| compound | space group | case | functional | remark | volume per atom [Å^3/atom] | measured |
|---|---|---|---|---|---|---|
| MnTcF6 | Fm-3m | spins ferromagnetic | DFT (r2SCAN) | - | 16.2 | - |
| Zn3Pt2Ce | P6/mmm, no. 191 | -2% (0001) biaxial strain | DFT (PBEsol) | - | 16.8 | - |
| Cu4CdHgSn2Te8 | Amm2 | at 2 GPa | DFT (r2SCAN) | - | 29.2 | - |
| NiPtTi2Si2 | R3m, no. 160 | - | DFT (PBEsol) | - | 15.4 | - |
| W2Hf3Se9Te | P3m1, no. 156 | - | r2SCAN+rVV10 | - | 23.7 | - |
| CuSe | I4/m | - | DFT (r2SCAN) | - | 20.7 | CuSe (P63/mmc): volume = 19.31 Å³/atom (diffraction) |
| palladium diselenide | P21/c, no. 14 | -2% (010) biaxial strain | r2SCAN+rVV10 | - | 21.3 | unstrained PdSe2 (Pbca): volume = 21.20 Å³/atom (diffraction) |
| Sn3TiSSe7 | P3m1, no. 156 | +0.75% (0001) biaxial strain | HSE06+D3 | - | 25.5 | - |
| ordered In4Al0.5Ga0.5P3Bi2 | C2, no. 5 | - | DFT (r2SCAN) | - | 29.1 | - |
| rock salt magnesium sulfide | Fm-3m, no. 225 | - | DFT (r2SCAN) | - | 17.6 | volume = 17.61 Å³/atom (diffraction) |
| TlAuI4 | C2/m, no. 12 | - | hybrid DFT (HSE06) | - | 45.7 | - |
| rock salt nickel(II) oxide | - | -0.8% (001) biaxial strain | DFT (LDA) | not the ground state; doubtful | 8.2 | unstrained NiO (Fm-3m): volume = 9.08 Å³/atom (diffraction) |
| stannite copper cadmium germanium selenide | I-42m, no. 121 | -2% (001) biaxial strain | DFT (PBEsol) | - | 22.3 | - |
| CdPb5Se3Te3 | P3m1, no. 156 | - | DFT (PBEsol) | - | 29.5 | - |
| C6H6O7 | P212121, no. 19 | at a pressure of 1.5 GPa | PET-MAD-S 1.6+D3(BJ) (machine-learned potential) | - | 8.6 | C6H6O7 (P212121) at ambient pressure: volume = 9.64 Å³/atom (292 K, diffraction) |
| HfHgCu2S3Se | Cm, no. 8 | - | DFT (r2SCAN) | - | 21.9 | - |
| NiFe3 | Immm, no. 71 | at a pressure of 2 GPa | DFT (PBEsol) | - | 11.0 | - |
| CrAlZr6O2 | Amm2, no. 38 | at a pressure of 8 GPa | PET-MAD-S 1.6 (machine-learned potential) | - | 15.9 | - |
| yttrium chloride | Pmmn, no. 59 | - | DFT (LDA) | - | 24.9 | YCl3 (C2/m): volume = 31.05 Å³/atom (diffraction) |
| Au2InBi2 | P63/mmc | at 4 GPa | DFT (PBEsol) | - | 24.5 | - |
| Mg2Hg4SeTe5 | Cm, no. 8 | - | DFT (LDA) | - | 32.8 | - |
| Zr5Ge3 | P63/mcm, no. 193 | at a pressure of 12 GPa | DFT (PBEsol) | - | 17.9 | - |
| GeSn2 | P-3m1, no. 164 | - | GFN1-xTB (tight binding) | - | 30.7 | - |
| Zr5IrGa2 | I4/mmm | - | MACE-MPA-0 (machine-learned potential) | - | 19.4 | - |